Simulation summary

r²SCAN gives MgB2O4 [I-4] a net spin moment of 0.00 μB/atom.
r²SCAN+U gives NiMgO₂ [I4₁/amd] (temperature: 300) a four-phonon contribution to the total scattering rate of heat-carrying phonons at room temperature (BTE, r2SCAN+U) of 5.6 %, a Λ50 (r2SCAN+U phonon BTE, 300 K) of 399.6 nm and an increase in κL for isotopically pure versus natural material at room temperature in r2SCAN+U of 2.9 %.
r²SCAN+rVV10 gives BN [P6₃/mmc] an atomic volume of 9.5 Å³/atom. Measurements on it find a volume of 9.04 Å³/atom (diffraction).
HSE06 predicts that Al₄Mg₃C₄S [R-3m] has a theoretical bandgap energy of 2.48 eV.